Sn6S (P-31c) by GFN1-xTB (tight binding) → elastic constant C44 36.20 GPa
Li6SiWSe8 (P-42m) by PET-OMAD-S (machine-learned potential) → elastic constant C44 0.74 GPa
FeCo2Pd (P-6m2) by EAM (force field) → elastic constant C44 47.54 GPa, Poisson's ratio (Hill average) 0.358, longitudinal speed of sound in a polycrystal 4.897 km/s, transverse speed of sound in a polycrystal 2.301 km/s, elastic Debye temperature 334.0 K
rock-salt YS (Fm-3m) by PBEsol → elastic constant C44 25.26 GPa, Poisson's ratio (Hill average) 0.294, longitudinal speed of sound in a polycrystal 5.881 km/s, transverse speed of sound in a polycrystal 3.176 km/s, elastic Debye temperature 387.0 K [measured: C44 = 30 GPa, Poisson's ratio = 0.284 (single crystal, isotropic average of ultrasonic single-crystal elastic constants), longitudinal speed of sound = 5.79 km/s (from the elastic constants, on a single crystal), transverse speed of sound = 3.18 km/s (from the elastic constants, on a single crystal), Debye temperature = 358 K (single crystal, calorimetric, low-temperature specific heat)]
LiMgPtSn (F-43m) by r²SCAN → elastic constant C44 75.98 GPa, Poisson's ratio (Hill average) 0.295, longitudinal speed of sound in a polycrystal 4.292 km/s, transverse speed of sound in a polycrystal 2.314 km/s, elastic Debye temperature 300.4 K
Sr2Hg4CdTl (R-3m) by PET-OMAD-S (machine-learned potential) → elastic constant C44 7.18 GPa
CdCoO2 (P4/mmm) by CHGNet 0.3.0 (machine-learned potential) (remark: not the ground state) → elastic constant C44 38.60 GPa, Poisson's ratio (Hill average) 0.394, longitudinal speed of sound in a polycrystal 5.487 km/s, transverse speed of sound in a polycrystal 2.297 km/s, elastic Debye temperature 339.5 K
Nb3P (I-42m) by PET-OMat-S (machine-learned potential) → elastic constant C44 65.77 GPa
Zr2SiN4 (I-42d) by PET-MAD-S 1.6 (machine-learned potential) → elastic constant C44 114.4 GPa, Poisson's ratio (Hill average) 0.299, longitudinal speed of sound in a polycrystal 7.643 km/s, transverse speed of sound in a polycrystal 4.095 km/s, elastic Debye temperature 585.4 K
V2WNb (Fm-3m) by PBEsol → elastic constant C44 26.11 GPa, Poisson's ratio (Hill average) 0.414, longitudinal speed of sound in a polycrystal 5.109 km/s, transverse speed of sound in a polycrystal 1.961 km/s, elastic Debye temperature 270.7 K
Ge5Si7 (P3m1) by GFN1-xTB (tight binding) → elastic constant C44 30.10 GPa, Poisson's ratio (Hill average) 0.287, Vickers hardness (empirical estimate) 5.817 GPa, longitudinal speed of sound in a polycrystal 6.174 km/s, transverse speed of sound in a polycrystal 3.375 km/s, elastic Debye temperature 394.6 K
YHF2 (P4/mmm) by SevenNet-l3i5 (machine-learned potential) → elastic constant C44 3.98 GPa, Poisson's ratio (Hill average) 0.357
rock-salt HgTe (Fm-3m) by LDA → elastic constant C44 17.57 GPa, Poisson's ratio (Hill average) 0.342, longitudinal speed of sound in a polycrystal 3.085 km/s, transverse speed of sound in a polycrystal 1.513 km/s, elastic Debye temperature 169.8 K [measured: HgTe (F-43m): Poisson's ratio = 0.35 (290 K, Hill average from single-crystal stiffnesses), longitudinal speed of sound = 2.76 km/s (298 K); HgTe (zincblende, F-43m): Debye temperature = 148 K (calorimetric, low-temperature limit)]
ordered In0.5Ga0.5N (P-4m2) by SevenNet-0 (machine-learned potential) → elastic constant C44 89.93 GPa, Poisson's ratio (Hill average) 0.300, Vickers hardness (empirical estimate) 9.757 GPa, longitudinal speed of sound in a polycrystal 5.961 km/s, transverse speed of sound in a polycrystal 3.183 km/s, elastic Debye temperature 440.9 K
GdYPt2Sn2 (R3m) by PET-OMat-S (machine-learned potential) → elastic constant C44 22.22 GPa, Poisson's ratio (Hill average) 0.405, longitudinal speed of sound in a polycrystal 3.377 km/s, transverse speed of sound in a polycrystal 1.348 km/s, elastic Debye temperature 155.7 K
Bi2Te3 (R-3m) by MACE-MPA-0+D3(BJ) (machine-learned potential) → elastic constant C44 25.58 GPa, Poisson's ratio (Hill average) 0.302 [measured: C44 = 25 GPa (Brillouin scattering near the c axis)]
Au2BaSnO4 (P-3m1) by MACE-MPA-0 (machine-learned potential) → elastic constant C44 11.88 GPa, Poisson's ratio (Hill average) 0.357, longitudinal speed of sound in a polycrystal 3.158 km/s, transverse speed of sound in a polycrystal 1.489 km/s, elastic Debye temperature 185.1 K
TaC (P63/mmc) by MACE-MPA-0 (machine-learned potential) → elastic constant C44 110.8 GPa
YInN2 (P4/mmm) by PBE → elastic constant C44 104.2 GPa
Nb by PBEsol → elastic constant C44 20.50 GPa, Poisson's ratio (Hill average) 0.414, longitudinal speed of sound in a polycrystal 5.076 km/s [measured: C44 = 28 GPa (bcc, single crystal, ultrasonic), Poisson's ratio = 0.39 (bcc), longitudinal speed of sound = 5100 m/s (bcc, 293 K)]
Hg3SSe2 (I-4m2), on the lattice of Cd3SSe2 by PBEsol → elastic constant C44 19.95 GPa, Poisson's ratio (Hill average) 0.401, longitudinal speed of sound in a polycrystal 3.138 km/s, transverse speed of sound in a polycrystal 1.276 km/s, elastic Debye temperature 143.3 K
Ag by LDA → elastic constant C44 61.64 GPa, Poisson's ratio (Hill average) 0.372, longitudinal speed of sound in a polycrystal 4.053 km/s, transverse speed of sound in a polycrystal 1.831 km/s, elastic Debye temperature 242.9 K [measured: C44 = 46.4 GPa (single crystal, 300 K, ultrasonic pulse-echo), Poisson's ratio = 0.37 (fcc, 298 K), longitudinal speed of sound = 3700 m/s (298 K, approximate typical value), transverse speed of sound = 1.59 km/s (293 K, isotropic solid), Debye temperature = 215 K (representative value)]
Fe4C (Pm-3m) by LDA (remark: doubtful) → elastic constant C44 111.8 GPa, Poisson's ratio (Hill average) 0.276, longitudinal speed of sound in a polycrystal 7.747 km/s, transverse speed of sound in a polycrystal 4.306 km/s, elastic Debye temperature 669.8 K
WZrN2 (P63/mmc) by PET-OMat-S (machine-learned potential) → elastic constant C44 193.7 GPa
InNa2AgO2 (I4mm) by PBEsol (remark: doubtful) → elastic constant C44 5.67 GPa, Poisson's ratio (Hill average) 0.354, longitudinal speed of sound in a polycrystal 3.414 km/s, transverse speed of sound in a polycrystal 1.623 km/s, elastic Debye temperature 211.9 K
Hf3NbC4 (R-3m) by MACE-MPA-0 (machine-learned potential) → elastic constant C44 207.6 GPa, Poisson's ratio (Hill average) 0.224, longitudinal speed of sound in a polycrystal 6.966 km/s, transverse speed of sound in a polycrystal 4.156 km/s, elastic Debye temperature 594.2 K
SrMnPbBi (I4/mmm) by MACE-MPA-0 (machine-learned potential) (remark: not the ground state) → elastic constant C44 15.26 GPa
Ni3GaBi (P-6m2) by MACE-MPA-0 (machine-learned potential) → elastic constant C44 18.94 GPa, Poisson's ratio (Hill average) 0.373, longitudinal speed of sound in a polycrystal 4.005 km/s, transverse speed of sound in a polycrystal 1.800 km/s, elastic Debye temperature 240.9 K
Ti7Ag3Al4 (P4mm) by EAM (force field) → elastic constant C44 33.37 GPa
SnTiC2 (R-3m) by SevenNet-l3i5 (machine-learned potential) → elastic constant C44 102.8 GPa, Poisson's ratio (Hill average) 0.271, longitudinal speed of sound in a polycrystal 7.590 km/s, transverse speed of sound in a polycrystal 4.252 km/s, elastic Debye temperature 620.0 K
B2 ScAl (Pm-3m) by PBE → elastic constant C44 88.20 GPa, Drude plasma energy (mean over directions) 3.507 eV, resistivity times mean free path, ρλ (mean over directions) 19.91 10⁻¹⁶ Ω m², Poisson's ratio (Hill average) 0.273
CoPd2Si6 (P-3m1) by PET-OMat-S (machine-learned potential) → elastic constant C44 38.84 GPa, Poisson's ratio (Hill average) 0.368, longitudinal speed of sound in a polycrystal 5.870 km/s, transverse speed of sound in a polycrystal 2.682 km/s, elastic Debye temperature 364.7 K